DFT results

Compound  Space group  Case  Theory  Remark  Result  lab value
GeSi5  P3m1  -  DFT-PBE  -  ΔH$_f$ 0.0 eV atom⁻¹  -
indium gallium phosphide (InGa$_5$P$_6$)  No. 156  -  DFT-PBEsol  -  ΔH$_f$ -0.3 eV atom⁻¹  -
KNa2NiO3  Cmcm  -  PBE+U  -  largest local magnetic moment (spin contribution) 1.970 μ_B  -
HfTi3O8  P-4m2  -  DFT-PBE  -  ΔH$_f$ -3.0 eV atom⁻¹  -
hexagonal diamond elemental silicon  No. 194  -  DFT-PBEsol  -  volume per atom 20 A^3/atom  Si (Fd-3m): volume = 20.02 Å³/atom (diffraction)
ordered Sc$_{0.25}$Al$_{0.75}$N  No. 221  -  DFT (LDA)  doubtful: it includes the strain energy of another functional's geometry  ΔH$_f$ -1.7 eV atom⁻¹  -
ordered Hg$_{0.25}$Zn$_{0.75}$S  No. 156  -1.5% biaxial strain in the (0001) plane  DFT (LDA)  -  directionally averaged hole effective mass (harmonic mean) 0.342 m_0  -
SnGeSi$_2$O$_8$  No. 10  -  rigid-ion Morse (force field)  -  lowest ω$_{opt}$(Γ) (< 0 if imaginary) -89.03 cm-1  -
MgBr$_2$ (magnesium dibromide)  No. 166  -  DFT (LDA)  -  volume per atom 25 A^3/atom  -
cubic diamond (carbon)  -  at 4 GPa  DFT (LDA)  -  directionally averaged hole effective mass (harmonic mean) 0.346 m_0  C (diamond, Fd-3m) at ambient pressure: hole mass = 0.75 m_e (298 K)
indium aluminum gallium oxide (In$_2$AlGaO$_6$)  No. 146  +2.4% biaxial strain in the (0001) plane, other dimensions held  DFT-PBEsol  -  strain energy per atom 18.65 meV atom⁻¹; average in-plane stress (tensile positive) 10.86 GPa  -
Ag$_4$NCl  No. 187  -  rev-vdW-DF2  -  ΔH$_f$ 0.6 eV atom⁻¹  -
silver copper chloride (AgCuCl$_2$)  No. 156  +3.6% biaxial strain in the (0001) plane, other dimensions held  AM05  -  directionally averaged hole effective mass (harmonic mean) 1.199 m_0; strain energy per atom 11.93 meV atom⁻¹; average in-plane stress (tensile positive) 2.210 GPa  -
Sn$_2$HgSeTe$_2$  No. 164  -0.5% biaxial strain in the (0001) plane  DFT-PBE  -  volume per atom 30 A^3/atom  -
TiCu intermetallic  No. 166  -  DFT-PBEsol  -  density of electronic states g(E) within roughly 0.2 eV on either side of the Fermi level 1.087 states/eV per atom; average v$_F$ 3.440 10⁵ m/s  -
titanium niobium vanadium oxide (Ti$_2$NbVO$_8$)  No. 12  at 6 GPa  DFT-PBE  -  total magnetic moment per atom 0.2 Bohr magnetons per atom  -